When β-cristobalite-type GeO₂ (I4̄2d) (+1% (001) biaxial strain) is calculated with GW (G₀W₀@r²SCAN), the calculated minimum direct band gap is 7.153 eV. When unstrained GeO2 (rutile, P42/mnm) is measured, the optical gap is 5.35 eV (direct-allowed transition).
When cubic AlNiRuZr (F4̄3m) is calculated with LDA, the lowest optical phonon frequency at Γ (imaginary shown as negative) is 172.4 cm^-1.
When cubic AlPdTiLi (F4̄3m) (using the LiZrPdAl cell parameters) is calculated with sX-LDA, the calculated electronic band gap is 0.34 eV.
We ran PBE0 on tetragonal Zn₂HgCdTe₄ (P4̄2m) and found that its bulk modulus is 44 GPa.
When CaC2-type YC₂ (+2% (001) biaxial strain) is calculated with PBEsol, the mean atomic volume is 14.0 Å³ per atom. When unstrained YC2 (I4/mmm) is measured, the volume is 13.95 Å³/atom (diffraction).
When Sn3S2SeTe3 (R3) is calculated with rVV10, the lowest optical phonon frequency at Γ (imaginary shown as negative) is 39.62 cm^-1.
When WSe3 (Pm-3m) (+1.6% biaxial strain in the (001) plane) is calculated with SOGGA11, the avg. in-plane stress (+ = tension) is 2.624 GPa.
We ran r²SCAN+D3(BJ) on cubic Y₄O (Pm3̄m) and found that its heat of formation is -1.18 eV atom⁻¹.
When monoclinic WTa₂GeSi₅ (C2) is calculated with PBEsol, the heat of formation is -0.45 eV atom⁻¹.
We ran PBEsol on Sr3VPO8 (R3m) and found that its calculated minimum direct band gap is 3.889 eV.
We ran optB86b-vdW on Ti2PtAu (P4/mmm) (on the lattice of Ti2PtPd) and found that its magnetic moment is 0.00 Bohr magnetons per atom.
When monoclinic AuInI₂ (C2/m) is calculated with HSE06, the mean atomic volume is 42.3 Å³ per atom.
We ran TASK on rhombohedral Mg₂NH (R3̄m) and found that its calculated minimum direct band gap is 3.114 eV.
We ran MS-B86bl on scheelite-type VScO₄ and found that its mean atomic volume is 10.8 Å³ per atom. In experiments on VScO4 (I41/amd), the volume is 11.72 Å³/atom (diffraction).
When rhombohedral BiSbAs₂ (R3m) (uniaxially strained by -0.5% along [11̄00]) is calculated with r²SCAN+D3(BJ), the unit-cell parameter a is 4.001 Å, the c lattice constant is 24.14 Å, the density is 7.128 g/cm3, the average distance from each atom to its closest neighbor is 2.738 Å, the min. As–1NN distance is 2.707 Å and the maximum distance from As to its first-shell neighbors is 2.772 Å.
We ran MACE-MPA-0 (machine-learned potential) on rhombohedral InAgPdBa (R3m) (remark: without LO-TO splitting) and found that its highest phonon wavenumber at q = 0 (without LO–TO splitting) is 147 cm^-1.
We ran SevenNet-l3i5 (machine-learned potential) on tetragonal CuAuPd (I4mm) and found that its single-crystal elastic constant C44 is 72.28 GPa, its Poisson's ratio (Voigt–Reuss–Hill average) is 0.388, its longitudinal wave velocity of the polycrystalline aggregate is 3.799 km s⁻¹, its vt (polycrystal) is 1.627 km s⁻¹ and its Debye temperature from elastic constants is 221.8 K.
We ran r²SCAN+D3(BJ) on monoclinic Hf₃TeSe₂H₃I₃ (Cm) and found that its mean atomic volume is 21.4 Å³ per atom.
We ran PBEsol on tetragonal Al₂BaS₄ (I422) and found that its G_Hill is 21.21 GPa, its aggregate Young's modulus Y (VRH) is 53.31 GPa, its single-crystal elastic constant C11 is 59.16 GPa, its single-crystal elastic constant C12 is 18.88 GPa and its single-crystal elastic constant C13 is 19.13 GPa.
When triclinic NS₂O (P1̄) is calculated with rVV10, the heat of formation is -0.19 eV atom⁻¹.
We ran HSE06 on rhombohedral Ti₅Si (R32) and found that its mean atomic volume is 16.1 Å³ per atom.
We ran rigid-ion Morse (force field) on orthorhombic Sc₂SiO₅ (Cmc2₁) and found that its mean atomic volume is 11.5 Å³ per atom.
When Ga2B2NAs3 (Cm) is calculated with PBEsol, the mean atomic volume is 15.0 Å³ per atom.
When CaZnSn (P63/mmc) is calculated with PET-OMAD-S (machine-learned potential), the mean atomic volume is 23.8 Å³ per atom. As measured, CaZnSn (P63mc) has a volume of 23.86 Å³/atom (diffraction).